First-principles data

1. PbAg2GeO4 (I222), at 4 GPa: SCAN calculated direct band gap 1.494 eV
2. C16H4Cl4N4 (P-1), at 2 GPa: r²SCAN+D3(BJ) calculated direct band gap 1.707 eV
3. AlCuSiTe4 (I-4): DD-RSH-CAM calculated direct band gap 2.282 eV
4. chalcopyrite AgAlSe2 (I-42d), -1% uniaxial strain along [001]: GLLB-SC calculated direct band gap 2.581 eV; vs measured: unstrained AgAlSe2 (chalcopyrite, I-42d): band gap = 2.55 eV
5. ScBi2AlGaN5 (Cm): HSE06 calculated direct band gap 1.018 eV, orientationally averaged effective hole mass (harmonic average) 0.638 m₀
6. orthorhombic perovskite CdO3Ti (Pnma): EV93 calculated direct band gap 2.357 eV; vs measured: band gap = 2.8 eV (powder, diffuse reflectance)
7. Mg3O8P2 (Cmce), biaxially strained by +2% in the (001) plane: B3PW91 calculated direct band gap 7.487 eV
8. 8H-CSi, biaxially strained by -0.8% in the (11-20) plane: LDA calculated direct band gap 2.803 eV; vs measured: unstrained CSi (cubic, F-43m): smallest direct gap = 6.0 eV (300 K)
9. P3SbSe6 (P21/m): r²SCAN+D3(BJ) calculated direct band gap 0.488 eV
10. Bi2FInO4 (C2/m), biaxially strained by -1.6% in the (001) plane: r2SCAN calculated direct band gap 2.802 eV
11. AlSF (Amm2): HSE06+D3 calculated direct band gap 4.363 eV
12. C2H6Br5SeTa (Cmc21), biaxially strained by -0.8% in the (100) plane: HSE06+D3(BJ) calculated direct band gap 2.882 eV, orientationally averaged effective hole mass (harmonic average) 1.799 m₀, strain energy 0.213 meV per atom, average in-plane normal stress (+ tensile, − compressive) -0.211 GPa
13. hanawaltite (Cl2Hg7O3), biaxially strained by -1% in the (001) plane: HSE06 calculated direct band gap 1.940 eV, strain energy 0.976 meV per atom, average in-plane normal stress (+ tensile, − compressive) -0.662 GPa
14. BaO3Sn2 (C2/c), at 1 gigapascals: HSE06 calculated direct band gap 2.272 eV
15. Mg2PbHg9S6Te6 (Cm): B3LYP calculated direct band gap 0.430 eV
16. Cu2Ga4S6IBr (P1), at 6 GPa: HSE06 calculated direct band gap 2.411 eV
17. GaInO6W (P-31c), uniaxial [0001] strain of -1%: B3PW91 calculated direct band gap 4.590 eV
18. Li3N (P6/mmm), biaxially strained by +2% in the (0001) plane: r²SCAN+D4 calculated direct band gap 1.679 eV
19. orthorhombic AlKO2, biaxially strained by +1.6% in the (001) plane: LDA calculated direct band gap 3.886 eV
20. Ge3Se8Sr2 (C2/m), at 2 gigapascals: MS1 (remark: doubtful: the gap is so narrow that the bands may be crossed or inverted) calculated direct band gap 0.183 eV
21. S3Zr (P21/m): HSE06+D3 calculated direct band gap 2.037 eV, orientationally averaged effective hole mass (harmonic average) 0.707 m₀; vs measured: smallest direct gap = 2.57 eV (ZrSe3 type, single crystal, E perpendicular to b, optical absorption), hole mass = 0.87 m_e (along b, nano-ARPES)
22. K2UO4 (I4/mmm), +2% biaxial strain in the (100) plane: PBEsol calculated direct band gap 2.077 eV
23. Ag2PbSSe2 (Cmc21): HSE06 (remark: doubtful: the gap is so narrow that the bands may be crossed or inverted) calculated direct band gap 0.103 eV
24. monoclinic Ga2Se3, +1% axial strain along [010] at fixed cross-section: HSE06 calculated direct band gap 2.120 eV, strain energy 0.291 meV per atom, uniaxial normal stress (compression negative) 0.530 GPa; vs measured: unstrained Ga2Se3 (β, Cc): band gap = 1.98 eV (300 K, electrical)